At the optB88-vdW level, tetragonal Rh-Pd-Sn compound Rh2PdSn [I4/mmm, #139] shows a DOS near E_F (about ±0.2 eV) of 1.310 states/eV per atom and a Fermi velocity averaged over the Fermi surface of 2.578 10⁵ m/s.
At the PBEsol level, tetragonal lithium oxide [P42/mnm, #136] shows a lattice parameter a of 4.288 Å, a unit cell dimension c of 3.065 Å, a crystallographic density D_x of 1.760 g/cm3, a nearest-neighbor distance averaged over all atoms of 1.890 Å, a minimum first-shell coordination distance d_min of O of 1.890 Å and a longest O bond length in the first coordination shell of 1.911 Å. In the lab, Li2O (CaF2 type, Fm-3m) shows a density of 2.013 g/cm³.
According to TPSS, Cd3HgSSeTe2 [Cm] (remark: doubtful: it includes the strain energy of another functional's geometry) has a mixing enthalpy with respect to P-42m Cd4SSeTe2 and P-42m Hg4SSeTe2 of 1.923 meV per atom.
At the PBEsol level, orthorhombic Ag-Cu-In compound Ag2CuIn [Pmm2, #25] shows a formation energy of 0.03 eV/atom.
According to SevenNet-l3i5 (machine-learned potential), cubic strontium hexafluorozirconate [Fm-3m, #225] has a B_0 of 48 GPa.
According to r2SCAN, Y2BiSbO8 [Cmmm] (remark: without LO-TO splitting) has a highest-frequency Γ mode without LO–TO splitting of 729 cm-1.
According to PBEsol, rhombohedral molybdenum trioxide [R-3c, #167] has a V/N of 13.0 Å3/atom. When MoO3 (Pnma) is measured, the volume is 12.69 Å³/atom (diffraction).
At the HSE06 level, tetragonal Nb2ZrCN2 [I4mm, #107] (remark: doubtful: it includes the strain energy of another functional's geometry) shows a formation energy of -1.20 eV/atom.
At the r2SCAN level, L12 CuAu3 (-2% (110) biaxial strain) (remark: without LO-TO splitting) shows a highest-frequency Γ mode without LO–TO splitting of 170 cm-1.
According to r2SCAN, orthorhombic Ru2LaGe2N [Fmmm, #69] has a DOS near E_F (about ±0.4 eV) of 0.487 states/eV per atom and a highest phonon frequency at q = 0 for the cell used in the calculation of 795.5 cm-1.
At the vdW-DF3-opt2 level, rhombohedral gold [R-3m, #166] shows a calculated band-gap energy of 0.00 eV. When Au (Fm-3m) is measured, the band gap is 0 eV (a metal, no gap).
At the HSE06 level, TaW2MoP4 [P3m1] shows a DOS near E_F (about ±0.2 eV) of 0.308 states/eV per atom.